DFT results

## AgSbSn (space group Amm2)
r2SCAN+SOC results
cell volume per atom: 24 Å3/atom

## ScZrN₂ (space group P4/mmm), under uniaxial strain of -1.5% in the [110] direction
HSE06 results
D(E) averaged from about 0.2 eV below to about 0.2 eV above EF: 0.182 states/eV per atom
mean magnitude of the group velocity on the Fermi surface: 10.58 10⁵ m/s
energy difference ΔE with respect to the unstrained lattice: 4.042 meV per atom
σ_uniaxial (tensile > 0): -7.880 GPa

## Nb4Ni4SiGe3 (space group I4mm), -0.75% uniaxial strain along [110]
PBEsol+DMFT results
calculated VBM–CBM gap: 0.0 eV

## NbVMo₂ (space group Imm2)
PET-OMAD-S (machine-learned potential) results
B0: 207 GPa

## BaPt₄Al (space group F-43m)
RPA@r2SCAN results
ΔHf: -0.5 eV/atom

## LaZnSn₂ (space group P4/nmm)
HISS results
c33: 77.50 GPa
c44: 41.37 GPa
polycrystalline Poisson's ratio ν (Hill average): 0.240
longitudinal sound speed in the polycrystalline material: 3.985 km/s
transverse wave speed cT in a polycrystalline solid: 2.332 km/s
Debye temperature ΘD from the average sound velocity: 260.7 K

## GaAl₃N₃As (space group Pm), under uniaxial strain of -0.8% in the [100] direction
MS-PBEl results
cell volume per atom: 13 Å3/atom

## CsCl-type TiIr
AM05 results
D(E) averaged from about 0.2 eV below to about 0.2 eV above EF: 1.666 states/eV per atom
relative energy vs. the Cmmm polymorph: 108.2 meV per atom

## In₂AlBP₄ (space group Amm2)
r2SCAN results
minimum optical phonon frequency ω_min at the Γ point (imaginary modes negative): 59.70 cm⁻¹
κl,avg (300 K): 12.96 W/mK
mean κ_lat of the monoisotopic crystal at T = 300 K: 13.00 W/mK

## La₂TeSeHF (space group Imm2)
HSE06 results
density: 6.341 g cm⁻³
average nearest-neighbor distance: 2.676 Å
cell length a: 4.195 Å
b: 17.26 Å
c-axis length: 7.297 Å
average distance from H to its 3 nearest neighbors: 2.418 Å

## SrYPtGa (space group Amm2), in the unit cell of CaYPtGa
PBEsol results
D(E) averaged from about 0.2 eV below to about 0.2 eV above EF: 0.857 states/eV per atom
mean magnitude of the group velocity on the Fermi surface: 2.848 10⁵ m/s
orientationally averaged unscreened plasma frequency: 3.304 eV
ρ0λ averaged over transport directions: 17.13 10⁻¹⁶ Ω m²

## FrRuF₆ (space group R-3)
PBEsol results
remark: doubtful
cell volume per atom: 19 Å3/atom

## Pb₅CdSe₃Te₃ (space group P3m1)
WC results
calculated minimum direct band gap: 0.628 eV

## tantalum trialuminide (space group Pm-3m)
EAM (force field) results
cell volume per atom: 16 Å3/atom
experimental value: TaAl3 (I4/mmm): volume 15.75 Å³/atom (293 K, diffraction)

## Cu2HgGeTeSSe2 (space group P1)
HISS results
cell volume per atom: 24 Å3/atom

## rhombohedral aluminium carbide, under uniaxial strain of -1.5% in the [1-100] direction
CHGNet 0.3.0 (machine-learned potential) results
cell volume per atom: 12 Å3/atom
experimental value: unstrained Al4C3 (R-3m): volume 11.42 Å³/atom (diffraction)